Calculated properties

Crystal	Symmetry	System	Functional	Remark	Result	measured
W2HfSnTe8	C2/m	-	PET-MAD-S 1.6 (machine-learned potential)	-	compression modulus 31 GPa	-
Ni2PtCuAl2 intermetallic	P-4m2	at 20 GPa	PET-OMat-S (machine-learned potential)	-	atomic volume 13.6 Å³/atom	-
ordered InP0.8Sb0.2	R3m	-3% (0001) biaxial strain	PBEsol	-	atomic volume 26.0 Å³/atom	-
ζ′-Au5Sn	-	-	r2SCAN	doubtful: the k-mesh, or the interpolation on it, may be too coarse	lattice parameter along the a axis 5.117 Å; length of lattice vector c 14.63 Å; mass density 16.57 g/cm^3; ⟨d_NN⟩ 2.930 Å; smallest first-neighbour distance of tin 2.955 Å; d_max from Sn to its first coordination shell 2.982 Å	a = 5.092, c = 14.333 Å (diffraction), density = 17.08 g/cm³ (ζ', hcp)